Calculated properties

* orthorhombic Ag3Cu3Sn2 (Pmm2): GGA-PBEsol lattice constant a 4.490 Å, lattice constant b 5.801 Å, lattice constant c 4.957 Å, density 9.667 g/cm³, mean distance to the nearest neighbour 2.732 Å, shortest distance from Ag to its first shell of neighbours 2.720 Å
* orthorhombic MgSnTa2O8 (Amm2), -1% isotropic strain within the (010) plane: PET-OMat-S (machine-learned potential) volume 13.9 Å³ per atom
* cubic ordered Mg0.75Zn0.25O (P-43m), (001)-plane biaxial strain: -1.5%, cell clamped out of plane: GGA-PBE (remark: without LO-TO splitting) highest zone-center phonon frequency 540 cm⁻¹
* monoclinic Ga3AlB2N6 (Cm), pressure: 5 GPa: r²SCAN theoretical band gap 3.32 eV
* CoCrCl6, sheet, +2% uniaxial strain along a shortest lattice vector: GGA-PBEsol largest spin moment on one atom 2.632 μB, energy relative to the unstrained cell 1.490 meV/atom, uniaxial stress, positive in tension 0.752 N/m
* rhombohedral Pb3Si3N8 (R3): vdW-DF-cx (remark: doubtful: it includes the strain energy of another functional's geometry) formation energy 0.03 eV per atom
* ZrSn3S8, sheet: DFT-LDA (remark: doubtful: the differences between the cells may be largely numerical noise or rounding) hole mass (harmonic mean over directions) 0.360 m_e
* tetragonal ordered CdS0.5Se0.5 (P4/mmm), pressure: 8 GPa: GGA-PBE volume 20.2 Å³ per atom
* MgZnSi2O6 (R3): SevenNet-l3i5 (machine-learned potential) elastic constant C44 58.41 GPa, Poisson's ratio (Hill average) 0.288, longitudinal speed of sound in a polycrystal 8.391 km/s, transverse speed of sound in a polycrystal 4.576 km/s, elastic Debye temperature 725.5 K
* Mg2Pb (Fm-3m): GGA-PBEsol (remark: doubtful) density of states within about 0.2 eV of the Fermi level 0.087 states/eV per atom
* trigonal AlB2N2P (P3m1): GGA-PBE mean electron effective mass 0.53 electron masses
* Be2C (Fm-3m), +1.5% uniaxial strain along [110]: GGA-PBE energy relative to the unstrained cell 2.194 meV/atom, uniaxial stress, positive in tension 6.845 GPa
* orthorhombic Ba2YInSe5 (Cmc21): DFT-LDA theoretical smallest direct gap 1.071 eV [measured: band gap = 2.31 eV (powder, diffuse reflectance)]
* orthorhombic Sb2Se3 (Pnma), +0.75% isotropic strain within the (100) plane: PBE+D3(BJ) mean electron effective mass 0.17 electron masses [measured: unstrained Sb2Se3 (Pnma): electron mass = 2.2 m_e]
* Na3ScF6 (Fm-3m): GGA-PBEsol formation energy -3.15 eV per atom
* trigonal B6PN5 (P31m): GGA-PBEsol volume 6.8 Å³ per atom
* GeSiO4 (P2), -1.5% uniaxial strain along [001]: GGA-PBEsol static dielectric constant 5.6
* cubic CrGa4 (Im-3m): r²SCAN density of states within about 0.4 eV of the Fermi level 0.131 states/eV per atom
* monoclinic AgCuAl3 (P2/m): PET-OMat-S (machine-learned potential) shear modulus (Hill average) 30.43 GPa, Young's modulus (Hill average) 81.42 GPa
* tetragonal PtNiSi2 (P4mm): PET-OMat-S (machine-learned potential) (remark: without LO-TO splitting) highest zone-center phonon frequency 393 cm⁻¹
* tetragonal AgScTe2 (P4/mmm), pressure: 1 GPa: GGA-PBE volume 25.9 Å³ per atom
* NaLiB2Cl8 (Amm2): GGA-PBEsol formation energy -1.25 eV per atom
* orthorhombic TiW4 (Fmmm), +0.8% isotropic strain within the (001) plane: GGA-PBEsol density of states within about 0.2 eV of the Fermi level 0.690 states/eV per atom, energy relative to the unstrained cell 2.908 meV/atom, mean in-plane stress, positive in tension 3.758 GPa
* hexagonal TaW2MoS8 (P-6m2), -1% isotropic strain within the (0001) plane: PBE+D3(BJ) lattice constant a 3.158 Å, lattice constant c 24.16 Å, density 7.171 g/cm³, mean distance to the nearest neighbour 2.414 Å, shortest distance from W to its first shell of neighbours 2.408 Å, longest distance from W to its first shell of neighbours 2.408 Å
* wurtzite ZnSe, (0001)-plane biaxial strain: +1.5%, cell clamped out of plane: GGA-PBE mean electron effective mass 0.09 electron masses [measured: unstrained ZnSe (F-43m): electron mass = 0.14 m_e (298 K)]
* wurtzite AlN (P63mc), on the lattice of GaN: PET-OMAD-S (machine-learned potential) shear modulus (Hill average) 112.6 GPa, Young's modulus (Hill average) 266.6 GPa, elastic constant C11 311.2 GPa, elastic constant C12 78.89 GPa, elastic constant C13 48.04 GPa, elastic constant C33 294.1 GPa [measured: unstrained AlN (P63mc): shear modulus = 127 GPa (typical polycrystalline ceramic, density 3.23 g/cm3), C13 = 98.9 GPa (single crystal, ultrasonic pulse-echo); unstrained AlN (wurtzite, P63mc): Young's modulus = 300 GPa (ceramic), C11 = 402.5 GPa, C12 = 149 GPa (298 K), C33 = 395 GPa]
* orthorhombic ZrP2S6 (Fdd2): GLLB-SC (remark: doubtful) mean electron effective mass 2.12 electron masses
* triclinic CuWO4 (P-1): GGA-PBE longest distance from O to its first shell of neighbours 2.037 Å
* Pt2CoPdGe2Si2 (Pm): GGA-PBE (remark: doubtful: it includes the strain energy of another functional's geometry) formation energy -0.49 eV per atom
* orthorhombic FePd2Pt (Pmmm): r²SCAN (remark: doubtful: it includes the strain energy of another functional's geometry) formation energy -0.14 eV per atom
* rhombohedral ordered FeGe0.25Si0.75 (R3), +3% isotropic strain within the (0001) plane: r²SCAN density of states at the Fermi level 0.766 states/eV per atom, spin polarisation near the Fermi level -48.68 %, largest spin moment on one atom 1.547 μB
* monoclinic InBNSb (Cm): r²SCAN (remark: doubtful) density of states within about 0.2 eV of the Fermi level 0.154 states/eV per atom